[DFT (PBEsol)] Ga2InN3 in P63mc, #186, +1% uniaxial strain parallel to [11-20]: volume = 12.7 Å³/atom
[PET-OMat-S (machine-learned potential)] Au10InBi in C2, -0.5% biaxial strain in the (100) plane: energy relative to the unstrained cell = 0.239 meV/atom, mean in-plane stress, positive in tension = -0.384 GPa
[RPBE] SnCuO2, sheet, ε_biax = +0.8% in plane (remark: doubtful): work function = 5.00 eV
[MACE-MPA-0+D3(BJ) (machine-learned potential)] Al2YLaO6 in P-3m1, #164: lowest optical phonon at the zone centre (negative if imaginary) = 99.24 cm⁻¹
[DFT (PBEsol)] ordered Ge0.5SiSn0.5C in P3m1, #156, +2.25% (0001) biaxial strain: strain normal to the (0001) plane = -0.804 %
[DFT (PBEsol)] Lu in P63/mmc, #194: volume = 27.5 Å³/atom [experiment: volume = 29.69 Å³/atom (diffraction)]
[rSCAN] WC-type CrC in P-6m2, #187, -3% (0001) biaxial strain: theoretical band gap = 0.00 eV
[MACE-MPA-0 (machine-learned potential)] Ge2TiSnO6 in P4mm, #99: formation energy = -1.82 eV/atom
[MACE-MPA-0 (machine-learned potential)] YAlO3 in R32: volume = 11.7 Å³/atom [experiment: YAlO3 (P63/mmc): volume = 12.34 Å³/atom (diffraction)]
[PET-OMat-S (machine-learned potential)] cubic double perovskite TaBiBa2O6, ε_biax = +1% in the (110) plane, all other strains zero: energy relative to the unstrained cell = 2.907 meV/atom, mean in-plane stress, positive in tension = 2.746 GPa
[DFT (r2SCAN)] ZrWSi2 in Pmmm, at 3 GPa: volume = 15.7 Å³/atom
[DFT (PBE)] alpha-MoSi2 in I4/mmm, at 6 GPa: density of states within about 0.2 eV of the Fermi level = 0.084 states/eV per atom
[DFT (PBE)] Al2LuLaO6 in I-42m, #121, at 3 GPa: theoretical smallest direct gap = 3.881 eV
[MACE-MPA-0 (machine-learned potential)] hcp Er (remark: not the ground state): lowest optical phonon at the zone centre (negative if imaginary) = 61.95 cm⁻¹
[MACE-MPA-0+D3(BJ) (machine-learned potential)] Yb2SO in P4/mmm, #123: formation energy = -2.63 eV/atom
[DFT (PBE)] MgO in Fm-3m, #225: theoretical smallest direct gap = 4.759 eV [experiment: band gap = 7.8 eV]
[DFT (PBE)] rock-salt ScN in Fm-3m, #225 (remark: without LO-TO splitting): highest zone-center phonon = 290 cm-1 [experiment: ScN (Fm-3m): highest zone-centre phonon = 340.7 cm⁻¹ (film, spectroscopic ellipsometry)]
[HSEsol] Bi2Te2Se in R-3m, #166: theoretical smallest direct gap = 0.321 eV [experiment: band gap = 0.3 eV (n-type)]
[DFT (r2SCAN)] ordered Ni2Ge0.5Sn0.5 in P-6m2, #187, at 7.5 GPa: lattice constant a = 4.079 Å, lattice constant c = 5.056 Å, density = 9.713 g/cm³, mean distance to the nearest neighbour = 2.389 Å
[DFT (PBEsol)] AlScCu2O4 in C2/m, #12, +1% uniaxial strain parallel to [010]: electron effective mass = 0.64 m_e
[RPBE] L10 NiPt in P4/mmm, spins alternating (110) planes: volume = 13.7 Å³/atom
[HSE06@PBE] ordered LiTa0.5Nb0.5O3 in R3, #146, at 1.5 GPa: theoretical band gap = 5.50 eV
[LDA (VWN)] CuNi3 in Pm-3m, at 4 GPa (remark: doubtful): density of states within about 0.2 eV of the Fermi level = 1.296 states/eV per atom, spin polarisation near the Fermi level = -41.57 %
[rVV10] Hf3S4Se2 in P-3m1, #164: formation energy = -1.56 eV/atom